crystal, symmetry, system, experimental value, functional, remark, result
Mn3As2, C2/m, -, -, r2SCAN, the magnetic order is undecided, net magnetic moment μ 0.00 μ_B/atom
YPd2Al, P63/mmc, -, -, the RPA on formation and cohesion (on r2SCAN's orbitals), -, E_coh (RPA) 4.65 eV/atom; RPA formation energy -0.99 eV/atom
orthorhombic CaVO3, Pnma, -, -, HSE06, -, atomic volume 10.7 Å³/atom
CuScSe2(001) slab, C2/m, -, -, r2SCAN+rVV10, -, surface energy 0.42 J/m^2
Co3Sn2S2, R-3m, -, "density 7.23 g/cm³ (rhombohedral, calculated from lattice parameters)", r2SCAN, -, density ρ 7.36 g/cm³; E_compound − E_competing phases 20 meV atom⁻¹; E_coh 4.09 eV/atom; density of states at the Fermi energy 0.25 per eV per atom
TaFeGe, Pnma, spin-unpolarized, -, r2SCAN, -, ΔH_f -0.17 eV/atom
Hf6NiGa2, P-62m, -, -, r2SCAN, -, density ρ 12.21 g/cm³; E_compound − E_competing phases -3 meV atom⁻¹; E_coh 5.81 eV/atom; density of states at the Fermi energy 0.86 per eV per atom
P2Cl4, P-1, (100) surface, -, r2SCAN+rVV10, -, surface energy 0.10 J/m^2
B27-TiB, -, -, Young's modulus 467 GPa, r2SCAN, -, shear modulus 202 GPa; modulus of elasticity 462 GPa
perovskite CaMoO3, -, -, "density 5.171 g/cm³ (perovskite type, X-ray cell volume)", PBEsol, -, density ρ 5.28 g/cm³; density of states at the Fermi energy 0.50 per eV per atom
corundum-type In2O3, -, -, "formation enthalpy -925.92 kJ/mol (α, 298 K)", HSE06, -, ΔH_f -1.61 eV/atom
Ti4ZnSi7, I-4m2, -, -, r2SCAN, -, atomic volume 14.3 Å³/atom
Pt4Si(112) slab, P4/nmm, -, -, r2SCAN, -, workfunction 5.43 eV
Li2Cd2O3, R-3m, -, -, r2SCAN, -, ΔH_f -1.57 eV/atom
calcium-ferrite-type CaGa2O4, Pnma, -, -, HSE06, -, computed band gap 5.08 eV
TiPt5Be4, P4/mmm, -, -, r2SCAN, -, ΔH_f -0.84 eV/atom
RbO2, Immm, -, -, r2SCAN, -, computed band gap volume deformation potential 1.32 eV; pressure coefficient of the energy gap (dE_g/dp) -56.9 meV per GPa; computed direct-gap volume deformation potential a_V 0.46 eV; magnetic moment enhancement for a volume increase of 1% 0.04 %
AgGaGeS4, I-4, spin-unpolarized, -, r2SCAN, -, atomic volume 22.7 Å³/atom
V3PN, Cmcm, -, -, r2SCAN, -, density ρ 5.99 g/cm³; E_compound − E_competing phases 17 meV atom⁻¹; E_coh 5.49 eV/atom; density of states at the Fermi energy 0.63 per eV per atom
Mn2Se3, C2/m, -, -, "PBEsol+DMFT at 600 K with a fixed double counting, paramagnetic", -, computed paramagnetic-phase band gap from dynamical mean-field theory 0.0 eV; largest equal-time local moment ⟨m_z²⟩^(1/2) from dynamical mean-field theory (DMFT) 4.10 μB; largest long-lived local moment of the paramagnet along a single axis from dynamical mean-field theory 3.99 μB
Ag3ZrTe4, P-43m, (211) surface, -, r2SCAN, -, surface energy 0.39 J/m^2
Cu3InO6, Cmmm, -, -, r2SCAN+U, -, shear modulus 74 GPa; modulus of elasticity 197 GPa
BiS2, C2/m, -, -, rev-vdW-DF2, -, atomic volume 24.0 Å³/atom
CoPdP, P4/nmm, -, -, r2SCAN, -, net magnetic moment μ 0.00 μ_B/atom
alpha-Sr2VO4, I4/mmm, -, volume 13.22 Å³/atom (diffraction), r2SCAN, -, atomic volume 13.1 Å³/atom
Al2Ge2O7, C2/c, -, volume 11.39 Å³/atom (diffraction), r2SCAN, -, atomic volume 11.5 Å³/atom
KInTe2, I4/mcm, -, -, derived from DFT (r2SCAN), -, r²SCAN bandgap before the G₀W₀ correction 1.41 eV
Fe5Co6Si, Immm, -, -, r2SCAN, -, atomic volume 11.3 Å³/atom
V2GaC, P6_3/mmc, -, -, "r2SCAN+DMFT at 600 K with a fixed double counting, paramagnetic", -, computed paramagnetic-phase band gap from dynamical mean-field theory 0.0 eV; DMFT mass enhancement 1.20; γ per formula unit (DMFT) 6.2 mJ/(mol K²); largest equal-time local moment ⟨m_z²⟩^(1/2) from dynamical mean-field theory (DMFT) 1.77 μB; largest long-lived local moment of the paramagnet along a single axis from dynamical mean-field theory 0.10 μB
CoSn-type FeSn, -, -, "ordered moment 1.85 μB (hexagonal kagome (CoSn type), for Fe, 100 K)", r2SCAN, -, maximum atomic magnetic moment μ_max 2.60 μB; μ_0M_s 0.76 T; absolute spin polarisation at the Fermi level 7 %; min(E_non-FM) − E_FM 12 meV per magnetic atom
PdSO3, P2_1/m, -, -, vdW-DF3-opt2, -, ΔH_f -0.89 eV/atom
Ge4As2Te7, R-3m, -, -, r2SCAN+rVV10, -, ΔH_f -0.01 eV/atom